DFT results

Crystal & Space group & Case & Theory & Remark & top zone-centre optical mode [1/cm] & experiment \\
\hline
HfPtS$_4$ & P2/m & uniaxial strain ∥ [100]: -2% & PBE+D3(BJ) & without LO-TO splitting & 350 & - \\
silicon(IV) oxide (SiO$_2$) & P6$_2$22 & under biaxial strain of +1.5% in the (10$\bar{1}$0) plane & DFT-PBEsol & without LO-TO splitting & 1170 & unstrained SiO2 (P42/mnm): highest zone-centre phonon 966.2 cm⁻¹ (Raman) \\
magnesium diiodide (MgI$_2$) & R$\bar{3}$m & under biaxial strain of -2.4% in the (0001) plane & PBE+D4 & without LO-TO splitting & 281 & - \\
YIn$_2$N$_3$ & Immm & - & MACE-MPA-0 (machine-learned potential) & without LO-TO splitting & 455 & - \\
CdZnSeTe & P3m1 & under biaxial strain of -1% in the (0001) plane & Stillinger-Weber (force field) & without LO-TO splitting & 306 & - \\
Al$_3$SbAs$_2$ & I$\bar{4}$m2 & - & PET-OMat-S (machine-learned potential) & without LO-TO splitting & 360 & - \\
ordered Sn$_{0.125}$Si$_{0.875}$C & R3m & - & PET-OMAD-S (machine-learned potential) & without LO-TO splitting & 896 & - \\
InGa$_5$P$_3$As$_3$ & P3m1 & - & GFN1-xTB (tight binding) & without LO-TO splitting & 356 & - \\
Ga$_2$BN$_3$ & R3 & - & PET-MAD-S 1.6 (machine-learned potential) & without LO-TO splitting & 949 & - \\
Sn$_2$TiSiO$_8$ & I$\bar{4}$m2 & - & SevenNet-l3i5 (machine-learned potential) & without LO-TO splitting & 913 & - \\
ordered Zr$_{0.5}$Hf$_{0.5}$O$_2$ & P$\bar{4}$m2 & under biaxial strain of -1% in the (001) plane & PET-MAD-S 1.6 (machine-learned potential) & without LO-TO splitting & 687 & - \\
Rh$_3$Cu$_3$Sn$_2$ & R$\bar{3}$m & - & SevenNet-l3i5 (machine-learned potential) & without LO-TO splitting & 204 & - \\
GeSi3 & P-4m2 & - & DFT (r2SCAN) & without LO-TO splitting & 494 & Si0.75Ge0.25 (diamond-type random alloy, Fd-3m): highest zone-centre phonon 502 cm⁻¹ (film, 300 K, Raman scattering) \\
NbMoN2 & P-3m1 & - & DFT-PBE & without LO-TO splitting & 579 & - \\
NaBaIn$_3$P$_4$ & P$\bar{4}$3m & - & MACE-MPA-0+D3(BJ) (machine-learned potential) & without LO-TO splitting & 368 & - \\
γ-titanium monoaluminide & - & - & EAM (force field) & without LO-TO splitting & 411 & - \\